DFT (r2SCAN) predicts that Gd6MoO12 (space group R-3) has a net moment of 0.00 μB/atom. DFT (r2SCAN) gives Ti₂FeGe₂ (space group P4/mbm) a net moment of 0.00 μB/atom. r2SCAN+U predicts that MgCrP₄O₁₂ (space group C2/c) has a net moment of 0.22 μB/atom. r2SCAN+U+rVV10 predicts that K₂NaMnCl₆ (space group I4/m) has a net moment of 0.40 μB/atom. DFT (r2SCAN) gives Y₈Se (space group P6̄2m) a net moment of 0.02 μB/atom. r2SCAN+rVV10 gives Fe₃Te₂Se (space group Cmm2) a net moment of 0.00 μB/atom. r2SCAN+U predicts that Ra2MnNpO6 (space group Fm-3m) has a net moment of 0.60 μB/atom. r2SCAN+U gives Sr₂FeO₃F (space group P4/nmm) a net moment of 0.00 μB/atom. DFT (r2SCAN) predicts that Cs₃PuNb₂O₈ (space group P3̄m1) has a net moment of 0.00 μB/atom. r2SCAN+U+rVV10 predicts that Tl₃Mn₂Br₂Cl₅ (space group I4/mmm) has a net moment of 0.00 μB/atom. DFT (r2SCAN) gives URhGe₂ (space group Immm) a net moment of 0.00 μB/atom. In the lab, URhGe2 (Immm) shows a saturation moment per atom of 0.192 μB (single crystal, 2 K, SQUID magnetometry). r2SCAN+rVV10 gives V₂Se₉ (space group C2/c) a net moment of 0.00 μB/atom. r2SCAN+rVV10 predicts that GaNpCl₄ (space group R3̄m) has a net moment of 0.67 μB/atom. r2SCAN+U gives Ba3TiNb2O9 (space group P-3m1) a net moment of 0.00 μB/atom. DFT (r2SCAN) gives CaLa₅Zn₆ (space group Cmmm) a net moment of 0.08 μB/atom. DFT (r2SCAN) gives Zr₄CoBi₂ (space group I4/mcm) a net moment of 0.00 μB/atom. DFT (r2SCAN) gives MnNiIr₆ (space group P4/mmm) a net moment of 0.00 μB/atom. r2SCAN+rVV10 predicts that UHfSe₄ (space group C2/m) has a net moment of 0.33 μB/atom. DFT (r2SCAN) gives Na₄MnIn₃Se₈ (space group R3̄m) a net moment of 0.25 μB/atom. r2SCAN+U predicts that RbEuMnO₃ (space group Cmcm) has a net moment of 0.00 μB/atom. DFT (r2SCAN) predicts that Co₆AuP₄ (space group P6̄m2) has a net moment of 0.00 μB/atom. DFT (r2SCAN) predicts that Ti5RhGa2 (space group I4/mmm) has a net moment of 0.00 μB/atom. DFT (r2SCAN) predicts that VNi4P2 (space group P42/mnm) has a net moment of 0.00 μB/atom. r2SCAN+U gives BaMn₂Si₂O₇ (space group C2/c) a net moment of 0.00 μB/atom.